DFT results

* PtCo in R-3m, on the lattice of PtRu: r²SCAN mean density of states in a window of roughly ±0.2 eV centred on EF 0.906 states/eV per atom, mean Fermi velocity ⟨vF⟩ 4.119 10⁵ m/s, spin polarisation of the electronic states near the Fermi level -60.89 %, maximum site-projected spin moment 2.090 μ_B [expt.: PtCo (P4/mmm): ordered moment = 1.7 μB (for Co, on a powder)]
* ZrRh6Al in P4/mmm, -1% biaxial strain in the (001) plane: mBEEF mean density of states in a window of roughly ±0.2 eV centred on EF 0.718 states/eV per atom
* Pd3Hf in Pm-3m: HSE mean density of states in a window of roughly ±0.2 eV centred on EF 0.127 states/eV per atom
* Ge1 Sc2 Te4 in R-3m: rev-vdW-DF2 mean density of states in a window of roughly ±0.2 eV centred on EF 1.023 states/eV per atom, energy difference ΔE with respect to the R3m phase 584.8 meV/atom
* Pt2 Si2 Zn1 in C2/m: r²SCAN mean density of states in a window of roughly ±0.2 eV centred on EF 0.265 states/eV per atom, GH 64.51 GPa, VRH Young's modulus 170.6 GPa, isotropic Poisson ratio (VRH) 0.322, speed of sound (longitudinal, polycrystalline) 4.821 km s⁻¹, shear sound speed (polycrystalline) 2.469 km s⁻¹
* Al5 Co2 Cu2 Ir1 in C2/m: GGA-PBEsol mean density of states in a window of roughly ±0.2 eV centred on EF 0.477 states/eV per atom
* Ba2NbMoO6 in Fm-3m: r²SCAN (remark: not the ground state) mean density of states in a window of roughly ±0.2 eV centred on EF 0.138 states/eV per atom, spin polarisation of the electronic states near the Fermi level 50.34 %, maximum site-projected spin moment 2.218 μ_B
* Nb2V2B3 in C2/m, on the lattice of Nb2V2C3: HSE mean density of states in a window of roughly ±0.2 eV centred on EF 0.275 states/eV per atom